crystal & space group & case & theory & remark & result & observed \\
\hline
SnSi2 & Imma & - & r2SCAN & - & V/N 24.5 Å3/atom & - \\
CoAg & - & thin (11-20)-oriented layer, ca. 8 Å thick & PBEsol & - & net magnetization 0.83 μB per atom & - \\
TaNbN2 & Cmc2_1 & - & r2SCAN & - & computed electronic gap between occupied and empty levels 0.000 eV & - \\
manganese diselenide (MnSe2) & - & thin (001)-oriented layer, ca. 9 Å thick & PBEsol & not the ground state & net magnetization 0.74 μB per atom & - \\
Te8Se(100) slab & C2 & 3.7 Å thick film & PBE & doubtful: it includes the strain energy of another functional's geometry & surface energy γ 0.06 J/m² & - \\
δ3-molybdenum mononitride & - & - & RPBE & - & density of states within about 0.4 eV of the Fermi energy 0.408 states/eV per atom & - \\
C14 Be2V(10-10) slab & P6_3/mmc & 3.8 Å thick film & PBEsol & - & work function Φ 4.46 eV & - \\
Ga2SeS & P3m1 & Br atom occupying a Se lattice site (site 2 of 2), substituted fraction x = 1/8 & PBE+D3(BJ) & - & lattice constant a 3.709 Å; unit-cell edge length c 15.61 Å; average bond length at the dopant site (3 nearest neighbors) 2.683 Å; relative change in volume per atom 0.714 % & - \\
PtPdTe4 & P21/c & (001) surface, 9.9 Å film & PBEsol & - & surface energy γ 0.43 J/m² & - \\
MoReS3Te & P3m1 & Se atom occupying a Te lattice site, substituted fraction x = 1/4 & rev-vdW-DF2 & - & density of states within about 0.4 eV of the Fermi energy 0.249 states/eV per atom & - \\
alpha-tin(II) oxide & P4/nmm & neutral O monovacancy, 32-atom supercell, O-rich conditions & MACE-MPA-0 (machine-learned potential) & doubtful: it includes the strain energy of another functional's geometry & ΔEf 3.80 eV & - \\
Ge2SSe & P2_1/m & nanosheet, 3 monolayers & vdW-DF-cx & - & valence band maximum below the vacuum level 4.78 eV & Ge2SSe (alloy, Pnma): ionisation energy 5.6 eV (XPS) \\